DFT results

Within r2SCAN+rVV10, CaZrV2O8 (C2/c, #15) is found to have a density of 3.95 g/cm³, a formation energy with respect to competing phases of -30 meV/atom and a cohesive energy per atom of 6.52 eV atom⁻¹.

KZnAs (P4/nmm) was studied in DFT-r2SCAN, where its atomic volume equals 24.2 A^3/atom. Experiment gives KZnAs (P63/mmc) a volume of 26.43 Å³/atom (diffraction).

K2NaGaP2 (Ibam, #72) was studied in r2SCAN+rVV10, where its B0 equals 29 GPa.

ZnZrNb2O8 (C2/c) was studied in DFT-HSE06, where its computed lowest direct bandgap equals 4.99 eV.